Calculated properties

When In$_{3}$GaS$_{4}$ (P3m1) is calculated with PBEsol+D3 (remark: doubtful: it includes the strain energy of another functional's geometry), the formation energy is -0.6 eV/atom.
We ran DFT (PBE) on K$_{6}$TaNbO$_{16}$ (C2) (biaxial ε$_{∥}$ = -3%, (001) plane) and found that its energy relative to the unstrained cell is 5.964 meV/atom and its mean in-plane stress, positive in tension is -1.815 GPa.
When In$_{2}$Ga$_{2}$AlP$_{5}$ (R3m) (-3.6% (0001) biaxial strain, out-of-plane dimension fixed) is calculated with DFT (PBEsol), the electron effective mass is 0.35 m_e.
When Ba$_{2}$HfZrO$_{6}$ (P4/mmm) (under an applied pressure of 4.5 GPa) is calculated with DFT (PBEsol) (remark: doubtful), the hole mass (harmonic mean over directions) is 1.188 m_e.
We ran r2SCAN meta-GGA on AgThCuS$_{3}$ (Cmcm) and found that its density is 6.500 g/cm³, its mean distance to the nearest neighbour is 2.494 Å, its lattice constant a is 4.009 Å, its lattice constant b is 11.96 Å, its lattice constant c is 10.64 Å and its mean distance from the Ag site to its 6 nearest neighbours is 2.924 Å.
We ran DFT (PBE) on V$_{2}$CrO$_{6}$ (I-42m) and found that its volume is 10 Å³/atom.
We ran PBE+D3(BJ) on AlB$_{5}$N$_{6}$ (P-62m) (biaxial ε$_{∥}$ = +1.5%, (0001) plane) and found that its volume is 10 Å³/atom.
When Al$_{2}$NP (P3m1) (biaxial ε$_{∥}$ = +1%, (0001) plane) is calculated with PBEsol+D3(BJ), the lowest optical phonon at the zone centre (negative if imaginary) is 139.9 cm⁻¹.
We ran DFT (PBE) on Cs4TiGeCl12 (R-3m) and found that its lattice constant a is 7.496 Å, its lattice constant c is 36.70 Å, its density is 3.006 g/cm³, its mean distance to the nearest neighbour is 2.665 Å, its shortest distance from Cl to its first shell of neighbours is 2.340 Å and its longest distance from Cl to its first shell of neighbours is 2.366 Å.
When LaScSb$_{4}$ (Amm2) is calculated with PET-OMat-S (machine-learned potential), the formation energy is -0.7 eV/atom.
When CsCl-type TiCo is calculated with EAM (force field), the volume is 14 Å³/atom.
We ran DFT (PBE) on gray As (R-3m) (remark: without LO-TO splitting) and found that its highest zone-center phonon is 243 cm-1. Experiment gives it a highest zone-centre phonon of 256 cm⁻¹ (at room temperature, by Raman spectroscopy, on a single crystal).
We ran HSE06 hybrid DFT on ScAlTe$_{3}$ (P3m1) and found that its computed band gap is 0.8 eV.
We ran HSE06@PBE on BeZnSe$_{2}$ (P3m1) (shear strain of +1.5% between the [0001] and [11-20] directions) and found that its computed smallest direct gap is 3.126 eV.
We ran DFT (PBEsol) on NbWCo4 (F-43m) (-1.5% uniaxial strain along [110]) and found that its density is 11.99 g/cm³, its mean distance to the nearest neighbour is 2.437 Å, its shortest distance from Co to its first shell of neighbours is 2.286 Å, its longest distance from Co to its first shell of neighbours is 2.340 Å and its mean transverse strain is 0.459 %.
When MnCoC2O6 (R-3) (-2.25% biaxial strain in the (0001) plane, other dimensions held) is calculated with DFT (PBE), the magnetic moment is 0.2 μB/atom.